DFT results

Hg$_3$MgS$_2$Te$_2$ [R3m, #160], +2% (0001) biaxial strain, out-of-plane dimension fixed by MACE-MPA-0 (machine-learned potential) (remark: without LO-TO splitting) => highest zone-center phonon frequency 254 cm-1
YClBr2 [C2/m] by PET-MAD-S 1.6+D3(BJ) (machine-learned potential) => formation energy -2.5 eV/atom
Mg4Al [I4/m] by r²SCAN (remark: without LO-TO splitting) => highest zone-center phonon frequency 265 cm-1
MoPd2Ir [Cmcm] by r2SCAN+SOC => volume 15 Å³/atom
Heusler Co$_2$FeGe by HSE => volume 12 Å³/atom
TlRb$_2$I$_3$ [Immm, #71] by r²SCAN => lattice constant a 5.148 Å, lattice constant b 7.278 Å, lattice constant c 15.46 Å, density 4.335 g/cm³, mean distance to the nearest neighbour 3.604 Å, mean distance from Rb to its 6 nearest neighbours 3.667 Å
ZrCaK$_2$S$_4$ [P2/m, #10] by r2SCAN+D3(BJ)-ATM => formation energy -2.0 eV/atom
AlGaYLa [Amm2, #38] by r²SCAN => phonon-limited resistivity at 300 K 93 μΩ cm
SnGdN [P4/nmm, #129], under 1 GPa by HSE => lowest optical phonon at the zone centre (negative if imaginary) 23.45 cm⁻¹
K2BeGeTe4 [I-4], +3% biaxial strain in the (001) plane, other dimensions held by GGA-PBEsol (remark: without LO-TO splitting) => highest zone-center phonon frequency 427 cm-1
GaInB$_2$N$_4$ [I$\bar{4}$2m, #121], under 1.5 GPa by r²SCAN => calculated smallest direct gap 2.389 eV
bismuth orthovanadate (BiVO$_4$) [C2, #5] by r²SCAN => volume 15 Å³/atom; vs expt.: BiVO4 (Pbcn): volume 13.46 Å³/atom (diffraction)
wurtzite aluminium arsenide, +2.4% strain along [0001], no Poisson relaxation by G0W0+BSE => refractive index at 589 nm with excitons 3.275; vs expt.: unstrained AlAs (F-43m): refractive index 2.97 (300 K)
BiLuO$_2$ [R$\bar{3}$m, #166] by r²SCAN => volume 18 Å³/atom
Pt$_3$LaB [P4mm, #99] by GGA-PBEsol => lowest optical phonon at the zone centre (negative if imaginary) 83.40 cm⁻¹, resistivity from phonons at 300 K (in the basal plane) 8.190 μΩ cm, resistivity from phonons at 300 K (along c) 8.205 μΩ cm, electron-phonon coupling constant λ 0.092, electrons' mean free path at 300 K 39.95 nm
B$_4$P$_2$AsSb [P$\bar{4}$m2, #115] by sX-LDA => calculated band gap 1.0 eV
B2 iron monosilicide by GGA-PBEsol => density of states within about 0.2 eV of the Fermi level 0.353 states/eV per atom, mean Fermi velocity 1.659 10⁵ m/s
Zn$_5$TiSb [P4/mmm, #123] by r²SCAN => density of states within about 0.2 eV of the Fermi level 0.517 states/eV per atom
InTi$_2$C [P6$_3$/mmc, #194], uniaxially strained by -2.25% along [0001] by GGA-PBEsol => density of states within about 0.2 eV of the Fermi level 0.304 states/eV per atom, energy relative to the unstrained cell 5.967 meV/atom, uniaxial stress, positive in tension -5.795 GPa
SrBa$_5$SSe$_3$Te$_2$ [Cm, #8] by GW (G0W0@HSE06) => calculated band gap 2.9 eV
Si$_7$C [Pmm2, #25], uniaxially strained by -2.4% along [010] by r²SCAN => calculated band gap 0.0 eV
lanthanum tungsten nitride (LaWN$_3$) [Cmcm, #63] by optB88-vdW => formation energy -1.3 eV/atom
titanium orthosilicate (TiSiO$_4$) [F$\bar{4}$3m, #216] by r2SCAN0 => calculated smallest direct gap 7.322 eV
ZrV3B8 [P6/mmm] by HSE => density of states within about 0.4 eV of the Fermi level 0.270 states/eV per atom